Simulation summary

wurtzite BN, uniaxially strained by -2.4% along [1-100]; B3LYP; calculated smallest direct gap: 10.35 eV [experiment: BN (hexagonal (layered), P63/mmc): smallest direct gap = 6.42 eV (film, 300 K, photocurrent excitation spectroscopy)]
rhombohedral Ba2CoAl [R3m, #160]; HSE; formation energy: 0.23 eV/atom
rhombohedral MgCdZn3Te5 [R3m, #160]; r²SCAN; density: 5.223 g/cm³; mean distance to the nearest neighbour: 2.692 Å; lattice constant a: 4.423 Å; lattice constant c: 54.65 Å; mean distance from the Te site to its 4 nearest neighbours: 2.719 Å
LaCoP [I41md], +1.6% biaxial strain in the (001) plane; r²SCAN; lowest optical phonon at the zone centre (negative if imaginary): 75.22 cm⁻¹
orthorhombic AgCuAu2 [Pmm2, #25]; WC (remark: doubtful: it includes the strain energy of another functional's geometry); formation energy: 0.00 eV/atom
monoclinic Li2Zn2AsP [Cm, #8], uniaxially strained by -1.2% along [100]; r²SCAN; lowest optical phonon at the zone centre (negative if imaginary): 89.58 cm⁻¹; mean electronic relative permittivity: 10.66; long-wavelength refractive index (mean over directions): 3.265
tetragonal Ba2Ca4P2SbAs [I4mm, #107]; r²SCAN; formation energy: -1.24 eV/atom
orthorhombic Nb2MoW [Imm2, #44]; PET-MAD-S 1.6 (machine-learned potential); volume: 16.8 Å³/atom
BaO4IBr [Aea2]; GGA-PBEsol; electron effective mass: 0.64 m_e
orthorhombic Mg2GeO4 [Cmc21, #36]; r²SCAN; lowest optical phonon at the zone centre (negative if imaginary): 69.72 cm⁻¹; mean electronic relative permittivity: 3.391; long-wavelength refractive index (mean over directions): 1.842 [experiment: Mg2GeO4 (Fd-3m): refractive index = 1.769 (powder, at 589 nm, grain immersion in white light)]
orthorhombic Ga2Al2N3P [Cmm2, #35], biaxial ε∥ = +0.5%, (001) plane; GGA-PBEsol; energy relative to the unstrained cell: 0.412 meV/atom; mean in-plane stress, positive in tension: 1.062 GPa
rhombohedral CdHg2S2Se [R3m, #160]; Stillinger-Weber (force field); shear modulus (Hill average): 26.63 GPa; Young's modulus (Hill average): 69.91 GPa; elastic constant C11: 101.0 GPa; elastic constant C12: 45.87 GPa; elastic constant C13: 40.76 GPa; elastic constant C33: 102.9 GPa
TaNb3Pd4 [I4/mmm]; r2SCAN+D3(BJ)-ATM+SOC; volume: 16.0 Å³/atom
tetragonal Na3H2At [I4/mmm, #139], +2% biaxial strain in (001), no Poisson relaxation; r²SCAN; energy relative to the unstrained cell: 2.909 meV/atom; mean in-plane stress, positive in tension: 1.040 GPa
rhombohedral CdZnSn2O6 [R3, #146]; MACE-MPA-0 (machine-learned potential); lowest optical phonon at the zone centre (negative if imaginary): 101.1 cm⁻¹
monoclinic CaSbO2Cl [P21/m, #11], +2% biaxial strain in (001), no Poisson relaxation; GGA-PBEsol; lowest optical phonon at the zone centre (negative if imaginary): 75.71 cm⁻¹; mean electronic relative permittivity: 3.942; long-wavelength refractive index (mean over directions): 1.985